Calculated properties

SnNbS2 [P6_3/mmc, hexagonal], at 4.5 GPa
functional: DFT-PBEsol
volume per atom: 19.4 Å^3/atom
lab value: SnNbS2 (P63/mmc) at ambient pressure: volume 20.78 Å³/atom (diffraction)

Cu3Pt2 [P-3m1, trigonal]
functional: AM05
remark: doubtful
near-Fermi-level density of states (DOS, window half-width ≈ 0.2 eV): 0.715 states/eV per atom

ordered Mg0.25Cd0.25Zn0.5O [P3m1, trigonal], -2.25% biaxial strain in the (0001) plane
functional: DFT-PBEsol
volume per atom: 12.6 Å^3/atom

AlCuNi [Cm, monoclinic], -1.2% uniaxial strain along [001]
functional: EAM (force field)
remark: doubtful: it relaxed to a cell whose proportions differ from the given one's by over 8%
total energy per atom referenced to zero strain: 0.290 meV per atom
uniaxial stress (+ tensile, − compressive): -0.608 GPa

HfSiC2 [Cm, monoclinic]
functional: PET-MAD-S 1.6 (machine-learned potential)
volume per atom: 13.1 Å^3/atom

ZnCd2S2Se [P3m1, trigonal], +3.6% uniaxial strain along [11-20]
functional: Stillinger-Weber (force field)
volume per atom: 24.6 Å^3/atom

perovskite yttrium orthochromite, -1.5% biaxial strain in the (001) plane
functional: PET-OMat-S (machine-learned potential)
remark: not the ground state
volume per atom: 11.2 Å^3/atom

Ru2NbZrSi2 [Pm, monoclinic], +2% biaxial strain in the (010) plane, other dimensions held
functional: DFT-r2SCAN
average nearest-neighbour interatomic distance: 2.571 Å
min. Si–1NN distance: 2.428 Å
longest Si bond length in the first coordination shell: 2.822 Å